{"compound": "AgMn2GaSe4", "space_group": "I-42m", "system": "at the lattice parameters of AgCd2GaSe4", "method": "HSE06 hybrid DFT", "magnetic moment [μB per atom]": 1.2}
{"compound": "NbFeIr6", "space_group": "P-6m2", "method": "HSE06 hybrid DFT", "remark": "not the ground state", "magnetic moment [μB per atom]": 0.5}
{"compound": "BaNi4O8", "space_group": "R-3m", "method": "DFT-LDA", "magnetic moment [μB per atom]": 0.1}
{"compound": "FeNiAs", "space_group": "P-62m", "method": "HSE06 hybrid DFT", "remark": "not the ground state", "magnetic moment [μB per atom]": 1.0}
{"compound": "Co2Ir", "space_group": "P-6m2", "method": "r2SCAN meta-GGA", "remark": "not the ground state", "magnetic moment [μB per atom]": 1.4}
{"compound": "L10 CoPt", "space_group": "P4/mmm", "system": "+2.4% uniaxial strain along [110]", "method": "HSE06 hybrid DFT", "magnetic moment [μB per atom]": 1.3, "experiment": "unstrained CoPt (P4/mmm): net moment 1.2 μB/atom"}
{"compound": "MgZrFe4", "space_group": "F-43m", "method": "PBEsol+SOC", "magnetic moment [μB per atom]": 1.1}
{"compound": "FeIr2Rh", "space_group": "I-4m2", "system": "under 4 GPa", "method": "HISS", "magnetic moment [μB per atom]": 1.0}
{"compound": "ScNiF6", "space_group": "R-3", "method": "DFT (PBEsol)", "magnetic moment [μB per atom]": 0.1}
{"compound": "VAu", "space_group": "P4/nmm", "system": "on the lattice of TiAu", "method": "r2SCAN meta-GGA", "magnetic moment [μB per atom]": 0.5}
{"compound": "LiFeO3", "space_group": "R-3", "method": "BEEF-vdW", "magnetic moment [μB per atom]": 0.0}
{"compound": "L12 CrPt3", "space_group": "Pm-3m", "system": "-1.5% isotropic strain within the (001) plane", "method": "WC", "magnetic moment [μB per atom]": 0.7, "experiment": "unstrained CrPt3 (Cu3Au type, Pm-3m): saturation moment per atom 0.545 μB (0 K, ordered state)"}
{"compound": "MnAl", "space_group": "Pm-3m", "system": "-1.6% biaxial strain in the (110) plane", "method": "HSE06 hybrid DFT", "magnetic moment [μB per atom]": 1.8}
{"compound": "Ca2HfVSb4", "space_group": "P2/m", "system": "at the lattice parameters of Ca2HfZrSb4", "method": "r2SCAN meta-GGA", "magnetic moment [μB per atom]": 0.2}
{"compound": "L10 IrMn", "system": "shear strain of +3.6% between the [110] and [001] directions", "method": "r2SCAN meta-GGA", "magnetic moment [μB per atom]": 0.0}
{"compound": "K2FeGeTe4", "space_group": "I-42m", "method": "r2SCAN meta-GGA", "magnetic moment [μB per atom]": 0.5}
{"compound": "CoPt3O6", "space_group": "Cmmm", "system": "under 8 GPa", "method": "MS1", "remark": "not the ground state", "magnetic moment [μB per atom]": 0.3}
{"compound": "CoPdCu2N", "space_group": "P4/mmm", "system": "-3% isotropic strain within the (001) plane", "method": "r²SCAN+SOC", "magnetic moment [μB per atom]": 0.4}
{"compound": "L21 MnPd2In", "system": "under 10 GPa", "method": "LDA (VWN)", "magnetic moment [μB per atom]": 1.0}
{"compound": "Y4Ti4Pb3Ge", "space_group": "I4mm", "method": "HSE03", "magnetic moment [μB per atom]": 0.2}
{"compound": "NbMnRu2", "space_group": "P4/mmm", "method": "HSE06 hybrid DFT", "magnetic moment [μB per atom]": 1.0}
{"compound": "Gd2Co5IrPt4", "space_group": "Immm", "method": "DFT (PBEsol)", "magnetic moment [μB per atom]": 1.8}
{"compound": "OsAlO4", "space_group": "P21/c", "method": "r2SCAN meta-GGA", "magnetic moment [μB per atom]": 0.2}
{"compound": "NiSiP", "space_group": "F-43m", "system": "at the lattice parameters of NiAlP", "method": "WC", "magnetic moment [μB per atom]": 0.0}